First-principles data

When ZrMoS4 [P3m1, no. 156] is calculated with rev-vdW-DF2, the V/N is 20.1 A^3/atom.
When AuCuBi [P4/nmm] is calculated with PBE (remark: doubtful: it includes the strain energy of another functional's geometry), the formation energy per atom is 0.08 eV per atom.
When Sn2SSe3 [P-3m1] (P-3m1 order with 25% unlike pairs) is calculated with PET-OMat-S (machine-learned potential) (remark: doubtful: it includes the strain energy of another functional's geometry), the formation energy per atom is -0.32 eV per atom.
We ran SevenNet-0 (machine-learned potential) on GeSi7 [Cm] (started as P1) and found that its formation energy per atom is 0.00 eV per atom.
We ran SevenNet-0 (machine-learned potential) on Ge2NbZrO6 [P4/mmm, no. 123] (remark: without LO-TO splitting) and found that its maximum zone-center phonon frequency (no LO-TO splitting) is 762 cm⁻¹.
When HfSi2O6 [C2, no. 5] is calculated with PBE, the V/N is 15.3 A^3/atom.
We ran BKS (force field) on α-cristobalite SiO2 and found that its Hill shear modulus is 39.74 GPa, its isotropic Young's modulus in the Voigt–Reuss–Hill (VRH) scheme is 74.77 GPa, its second-order elastic constant C11 is 67.33 GPa, its second-order elastic constant C12 is 10.67 GPa, its second-order elastic constant C13 is 1.66 GPa and its second-order elastic constant C33 is 44.36 GPa. In experiments on it, the shear modulus is 39.1 GPa (single crystal, Brillouin scattering), the Young's modulus is 65 GPa (low cristobalite, 296 K), the C11 is 59.4 GPa (single crystal, Brillouin scattering), the C12 is 3.8 GPa (single crystal, Brillouin scattering), the C13 is -4.4 GPa (Brillouin scattering) and the C33 is 42.4 GPa (single crystal, Brillouin scattering).
We ran PBE on LiPN2 [I-42d, no. 122] (-1.5% biaxial strain in the (001) plane) and found that its electron effective mass m* is 0.44 m_e.